Simulation summary

DFT-r2SCAN run on B1 sodium fluoride finished: cell volume per atom = 12.0 Å³ per atom [experiment: volume 12.49 Å³/atom (341 K, diffraction)]
DFT-PBE run on Mg2TlInH6 (P4/mmm), +2.4% (100) biaxial strain finished: cell volume per atom = 13.4 Å³ per atom
DFT-PBEsol run on GeSi7 (Amm2), pressurized to 4.5 GPa finished: cell volume per atom = 19.5 Å³ per atom
DFT-PBEsol run on GaTaCSi (P3m1), pressurized to 1.5 GPa finished: cell volume per atom = 15.1 Å³ per atom
WC run on cubic lead(II) titanate finished: cell volume per atom = 12.1 Å³ per atom [experiment: PbTiO3 (P4mm): volume 12.68 Å³/atom (298 K, diffraction)]
LAK run on SnGe3 (R3m) finished: cell volume per atom = 27.5 Å³ per atom
DFT-PBEsol run on GaBP2 (P3m1), +1% (0001) biaxial strain finished: cell volume per atom = 15.8 Å³ per atom
MACE-MPA-0 (machine-learned potential) run on CaF2-type nickel disilicide finished: cell volume per atom = 13.5 Å³ per atom [experiment: volume 13.17 Å³/atom (diffraction)]
DFT-PBE run on La4N3F3 (P2/m), -4.5% biaxial strain in the (001) plane finished: cell volume per atom = 17.5 Å³ per atom
DFT-r2SCAN run on Na4SSe (Amm2) finished: cell volume per atom = 21.3 Å³ per atom
SevenNet-0 (machine-learned potential) run on wurtzite beryllium telluride finished: cell volume per atom = 22.8 Å³ per atom
DFT (LDA) run on aluminium antimonide finished: cell volume per atom = 28.8 Å³ per atom [experiment: volume 28.86 Å³/atom (diffraction)]
DFT-PBE run on OsGe (P213), +0.8% (111) biaxial strain finished: cell volume per atom = 15.3 Å³ per atom
r2SCAN+D4 run on MgHgCl4 (P-4m2), pressurized to 2 GPa finished: cell volume per atom = 23.1 Å³ per atom
PET-OMAD-S (machine-learned potential) run on AgAl3 (P4/mmm), -3% (001) biaxial strain finished: cell volume per atom = 15.5 Å³ per atom
DFT-PBEsol run on TiNbAl6 (P4/mmm) finished: cell volume per atom = 15.6 Å³ per atom
DFT-r2SCAN run on SnGe4Si (P3m1), -2.25% (11-20) biaxial strain finished: cell volume per atom = 23.5 Å³ per atom
PBE+U run on Ag6Mn2O7 (P2/c) finished: cell volume per atom = 15.0 Å³ per atom
EAM (force field) run on AgPt3Au2 (C2), -0.8% biaxial strain in the (001) plane finished: cell volume per atom = 15.5 Å³ per atom
PBE+U run on MgV7O12 (P1) finished: cell volume per atom = 10.8 Å³ per atom
DFT-PBEsol run on Ga4PBi2Sb (I-42m), at 1.5 GPa finished: cell volume per atom = 26.8 Å³ per atom
DFT-PBE run on Na3TaNb2O9 (P-3m1), +2% (0001) biaxial strain finished: cell volume per atom = 12.8 Å³ per atom
MACE-MPA-0+D3(BJ) (machine-learned potential) run on AuCuIn2O4 (C2/m), -1.6% uniaxial strain along [100] finished: cell volume per atom = 14.6 Å³ per atom
SevenNet-0 (machine-learned potential) run on Mg6Sb3As (R-3m) finished: cell volume per atom = 27.7 Å³ per atom